Calculated properties

Q: What does GGA-PBEsol give for CdF₆NiRb₂ (Fm3̄m) (remark: not the ground state)?
A: The volume per atom is 15.0 Å^3/atom.

Q: What does SCAN+rVV10 give for Sc substituting for Sr (Sc(Sr)) in cesium strontium fluoride (Pm3̄m) (1 out of 8) (remark: doubtful: the moment doesn't fit the electron count, so bands are partly filled on this k-mesh)?
A: The total spin moment per cell is 0.746 μ_B and the highest spin moment of any atom is 0.552 μ_B.

Q: What does mBEEF give for GeOsSc (P6̄2m) (remark: doubtful: it includes the strain energy of another functional's geometry)?
A: The formation energy per atom is -0.66 eV per atom.

Q: What does GGA-PBEsol give for Au substituting for Cu (Au(Cu)) (4-fold site) in AgAs₄Cu₃Sr₂ (C222) (1 out of 9)?
A: The substitutional energy is -0.13 eV.

Q: What does r²SCAN give for CNOTi₆ (P4₂nm)?
A: The volume per atom is 12.5 Å^3/atom.

Task: estimate the HSE result for the (10-10) surface of Rb2NaIrBr6 (P-3m1) (19.1 Å film).
Answer: calculated smallest valence-to-conduction band gap at the same k-point 3.300 eV

Q: What does v2-sregTM give for a (001)-oriented α-cristobalite beryllium fluoride surface (P4₁2₁2) (8.3 Å thick film)?
A: The VBM depth below vacuum is 9.51 eV.

Task: estimate the PET-OMat-S (machine-learned potential) result for a neutral vacant In site (Vac(In)) (site 2 of 5) in Ga₂In₅Se₂Te₅ (P1) (42-atom host supercell, chemical potentials taken from the elemental phases).
Answer: E_f 0.56 eV

Task: estimate the LDA result for a neutral W-on-Rh antisite defect (W(Rh)) in B₃RhW₃ (Cmcm) (42-atom host supercell, chemical potentials taken from the elemental phases) (remark: doubtful: it includes the strain energy of another functional's geometry).
Answer: E_f 1.04 eV

Q: What does r²SCAN give for a neutral Mg-on-In antisite defect (Mg(In)) in AuIn₂La₃Mg₃ (P31m) (supercell of 27 atoms)?
A: The electronic density of states near the Fermi level (within about 0.4 eV) is 0.817 states/eV per atom.

As measured, As2CuY (P4/nmm) has a Debye temperature of 265 K (polycrystal, calorimetric, heat-pulse calorimetry).
Task: estimate the GGA-PBEsol result for As₂CuY (I4/mmm).
Answer: elastic tensor component C33 144.5 GPa, elastic tensor component C44 60.94 GPa, ν (Hill average) 0.249, polycrystalline longitudinal sound velocity 5.108 km/s, transverse elastic wave velocity in the polycrystal 2.952 km/s and Debye temperature from elastic wave velocities 371.5 K

Q: What does MACE-MPA-0 (machine-learned potential) give for Cl₄Cs₂I₂Ir (I4/mmm) (remark: doubtful: it relaxed to a cell whose proportions differ from the given one's by over 8%)?
A: The Hill-averaged shear modulus G_H is 4.74 GPa, the VRH Young's modulus is 12.14 GPa, the elastic tensor component C11 is 18.85 GPa, the elastic tensor component C12 is 6.37 GPa, the elastic tensor component C13 is 5.49 GPa and the elastic tensor component C33 is 12.47 GPa.

Q: What does r2SCAN0 give for a neutral native Ni interstitial (Niᵢ) in Ba₄NiO₆ (R3̄c) (supercell of 44 atoms) (remark: doubtful: the cells may be in different spin or electronic states, so their differences needn't come from the stated change)?
A: The calculated largest gap near E_F is 2.910 eV and the calculated HOMO-LUMO energy gap ΔE_HL is 2.910 eV.

Measurements on undoped HfSe2 (P-3m1) find a band gap of 1.1 eV.
Task: estimate the r2SCAN+D3(BJ) result for Sb substituting for Hf (Sb(Hf)) in 1T-hafnium diselenide (1 out of 9).
Answer: calculated largest gap near E_F 0.847 eV and calculated HOMO-LUMO energy gap ΔE_HL 0.000 eV

Task: estimate the GGA-PBEsol result for Br₆HgRbSc (P312).
Answer: elastic tensor component C33 10.63 GPa, elastic tensor component C44 4.74 GPa, ν (Hill average) 0.371, polycrystalline longitudinal sound velocity 2.051 km/s, transverse elastic wave velocity in the polycrystal 0.928 km/s and Debye temperature from elastic wave velocities 94.36 K

Task: estimate the HSE result for a neutral vacant Ga site (Vac(Ga)) (site 1 of 2) in GaInN₂ (Amm2) (supercell of 32 atoms).
Answer: mean outward relaxation of the nearest neighbours around the defect 0.303 angstrom and maximum atomic displacement in the host lattice 0.336 angstrom

Task: estimate the r²SCAN result for Zn substituting for Al (Zn(Al)) in Ag₇Al (P4/mmm) (1 out of 4).
Answer: substitutional energy 0.02 eV

Q: What does EV93 give for the (100) surface of HgZn2S3 (Imm2) (3.9 Å film)?
A: The electron affinity χ is 3.26 eV.

Q: What does GGA-PBEsol give for a (101̄0)-oriented PdPtSb₂ surface (P3̄m1) (14.3 Å thick film)?
A: The electron work function is 4.58 eV.

Q: What does r²SCAN give for the (10-11) surface of SrSn2Ge2 (P-3m1) (10.6 Å film)?
A: The average distance from each atom to its closest neighbor is 2.855 angstrom, the height difference between the highest and lowest nuclei in the film is 9.717 angstrom and the minimum atomic pair distance r_min is 2.729 angstrom.

Q: What does r²SCAN give for a (001)-oriented CuGaMg₄ surface (C2/c) (7.2 Å thick film)?
A: The surface energy γ is 0.94 J/m2.

Q: What does MACE-MPA-0 (machine-learned potential) give for La₄Sc (I4/mmm)?
A: The volume per atom is 34.4 Å^3/atom.

Q: What does HSE give for In substituting for Ga (site 2 of 5) in Ga5Al3N8 (Pm) (20% In)?
A: The a is 5.167 angstrom, the length of lattice vector b is 3.190 angstrom, the unit-cell edge length c is 11.11 angstrom, the mean distance between the dopant and its 4 nearest neighbours is 2.106 angstrom and the relative change in volume per atom is 4.098 %.

Q: What does GGA-PBEsol give for KSrBr3 (Cmcm)?
A: The electron effective mass m* is 0.34 m₀.

Q: What does r²SCAN give for a (110)-oriented half-Heusler RuSbV surface (12.7 Å thick film)?
A: The average distance from each atom to its closest neighbor is 2.469 angstrom, the height difference between the highest and lowest nuclei in the film is 11.18 angstrom and the minimum atomic pair distance r_min is 2.272 angstrom.

Task: estimate the GGA-PBEsol result for a (101̄1)-oriented N₂PU₂ surface (P3̄m1) (5.8 Å thick film).
Answer: surface energy γ 2.08 J/m2

Q: What does N12 give for scheelite-type yttrium orthovanadate (I4₁/a) (remark: doubtful: it includes the strain energy of another functional's geometry)?
A: The formation energy per atom is -2.93 eV per atom.

Task: estimate the HSE result for a (100)-oriented Cd₅S₄Se surface (I4̄) (4.6 Å thick film).
Answer: electron affinity χ 4.13 eV

Task: estimate the PBEsol+D3(BJ) result for the (101) surface of LuPb2 (I4/mmm) (10.9 Å film) (remark: doubtful).
Answer: electronic density of states near the Fermi level (within about 0.2 eV) 0.837 states/eV per atom

Q: What does r2SCAN+D3(BJ) give for a neutral vacant Se site (Vac(Se)) (site 3 of 5) in Se₁₀Ti₄Zr (P3̄m1) (supercell of 45 atoms)?
A: The electronic density of states near the Fermi level (within about 0.4 eV) is 0.395 states/eV per atom.

Q: What does PBEsol+SOC give for Li2NiO3 (C2/m)?
A: The calculated smallest valence-to-conduction band gap at the same k-point is 1.116 eV.

Task: estimate the r²SCAN result for Ag₂Se₂SnTe (Cmc2₁).
Answer: formation energy per atom -0.24 eV per atom